Computed values

hexagonal Al₃NP₂ [P6₃mc, no. 186], at 2.5 GPa | r2SCAN | volume 16.4 Å³/atom
orthorhombic CaS₃ [Aea2, no. 41] | PET-OMAD-S (machine-learned potential) | volume 21.3 Å³/atom
rhombohedral ordered Hg₀.₂₅Zn₀.₇₅Se₀.₂₅Te₀.₇₅ [R3m, no. 160] | SevenNet-l3i5 (machine-learned potential) | volume 29.8 Å³/atom
rhombohedral BaBiO3 [R-3], +2.25% biaxial strain in the (11-20) plane | HSE06 | volume 16.7 Å³/atom; vs measured: unstrained BaBiO3 (R-3): volume = 16.58 Å³/atom (diffraction)
tetragonal Sc₂P [P4/nmm, no. 129] | PBEsol | volume 17.9 Å³/atom
monoclinic Sr₂Bi₂O₂Se₃ [C2/m, no. 12] | r2SCAN | volume 24.8 Å³/atom; vs measured: Sr2Bi2O2Se3 (P21/c): volume = 24.33 Å³/atom (295 K, diffraction)
tetragonal RuCu₈ [I4/mmm, no. 139] | N12 | volume 11.9 Å³/atom
MgCd3O4 [P-43m] | PET-OMAD-S (machine-learned potential) | volume 15.0 Å³/atom
cubic LiTiRhPb [F4̄3m, no. 216] | MS2 | volume 15.9 Å³/atom
orthorhombic SiTe [Cmc2₁, no. 36] | LDA | volume 27.0 Å³/atom
RbIrSe2 [R-3m] | PBEsol | volume 23.4 Å³/atom
tetragonal Mg₃Zn₂Sn [P4/mmm, no. 123] | HSE06 | volume 20.0 Å³/atom